Computed values

## LaAl<sub>2</sub>GaO<sub>6</sub> (R3)
DFT-r2SCAN results
cell volume per atom: 10.4 A^3/atom

## MgBi (P-6m2), (11-20) facet, 7.3 Å thick
DFT-PBEsol results
DOS near E<sub>F</sub> (about ±0.2 eV): 0.395 states/eV per atom

## HgBrI (P-4m2), Te substitutional on Br (Te<sub>Br</sub>), 25% Te substitution
PBE+D3(BJ) results
c-axis length: 11.70 Å
average distance from the impurity site to the 2 nearest atoms: 2.728 Å
change in cell volume per atom: -0.165 %

## cubic perovskite CsCdBr3 (Pm-3m)
WC results
calculated band gap: 0.62 eV
experimental value: CsCdBr3 (P63/mmc): optical gap = 4.1 eV (experimental value quoted from earlier work)

## NiAs-type BiNi (P63/mmc), (10-10) surface, 14.2 Å film
PW91 results
work function φ: 4.17 eV

## β-germanium(IV) nitride, (0001) facet, 7.8 Å thick
r²SCAN+D3(BJ) results
remark: doubtful: it includes the strain energy of another functional's geometry
surface energy σ: 2.43 J m-2

## rutile-type zirconium oxide
DFT-PBEsol results
a: 4.852 Å
c-axis length: 3.240 Å

## NiClI (R3m)
optB88-vdW results
maximum local spin moment: 1.341 μB

## Ti<sub>2</sub>CN (R-3m), neutral C vacancy defect (v<sub>C</sub>), 28-atom cell, chemical potentials of the pure elements
PET-OMat-S (machine-learned potential) results
defect formation energy: 0.95 eV

## Na<sub>2</sub>TaNbO<sub>6</sub> (R3)
DFT-PBE results
electron band mass: 0.77 m0

## TiSn<sub>3</sub>S<sub>8</sub> (R-3m)
PET-OMat-S (machine-learned potential) results
ΔE<sub>f</sub>: -0.56 eV atom⁻¹

## In<sub>2</sub>PSb (P3m1), neutral Sb on the P site (Sb<sub>P</sub>), 36-atom cell, chemical potentials of the pure elements
DFT-PBE results
defect formation energy: 0.08 eV

## Si<sub>4</sub>C<sub>3</sub>Ge (Cm)
PBE+D3 results
remark: doubtful: it includes the strain energy of another functional's geometry
ΔE<sub>f</sub>: 0.20 eV atom⁻¹

## gallium(III) phosphide (P3m1), Ge substitutional on Ga (Ge<sub>Ga</sub>), 1 of 18 replaced
DFT-PBEsol results
calculated widest band gap in the vicinity of the Fermi level: 0.748 eV
calculated E<sub>LUMO</sub> − E<sub>HOMO</sub>: 0.000 eV
experimental value: undoped GaP (zincblende, F-43m): band gap = 2.25 eV (300 K)

## cubic aluminum arsenide, Cd substitutional on Al (Cd<sub>Al</sub>), 1 of 27 replaced
WC results
remark: doubtful
cell spin magnetic moment: 0.004 μB
maximum local spin moment: 0.000 μB

## Ta2VC3, (001) film, about 14 Å thick ({110} on the underlying cubic axes)
optB88-vdW results
DOS near E<sub>F</sub> (about ±0.2 eV): 0.608 states/eV per atom